| crystal | symmetry | case | theory | remark | result | measured |
|---|---|---|---|---|---|---|
| monoclinic AgScF4 | P21/c | - | DFT (PBEsol) | - | computed direct band gap 2.277 eV | - |
| tetragonal Au8Cr(1 1 0) | I4/mmm | t_film = 12.2 Å | PBEsol+DMFT | - | largest local d moment surviving at long times in the paramagnet 4.489 μ_B; maximum instantaneous local moment of a d shell 4.549 μ_B | - |
| cubic AlY3N | Pm-3m | Si_Al, 1/8 substitution | HSE06 hybrid DFT | - | substitution energy E_sub 0.1 eV | - |
| NaCd4P3 | R-3m | (11-20) surface, 6.5 Å film | PBEsol+D3(BJ) | - | ionization energy 4.5 eV | - |
| rhombohedral RhZnF6 | R-3 | Bi_Rh, 1/4 substitution | r2SCAN meta-GGA | - | total spin moment ms of the cell 3.994 μ_B; maximum site-projected spin moment 0.757 μ_B | - |
| tetragonal lanthanum vanadate(0 0 1) | I41/a | t_film = 8.9 Å | HISS | - | computed energy band gap 5.3 eV | bulk LaVO4 (monoclinic monazite, P21/c): band gap 3.5 eV (powder) |
| orthorhombic sodium ozonide(1 1 0) | Imm2 | t_film = 13.4 Å | PBEsol+D3(BJ) | doubtful: it includes the strain energy of another functional's geometry | surface energy per unit area 0.2 J/m^2 | - |
| rhombohedral TiZrHf3N5 | R3m | Se_N (site 2 of 5), 1/20 substitution | r2SCAN meta-GGA | doubtful | substitution energy E_sub 5.2 eV | - |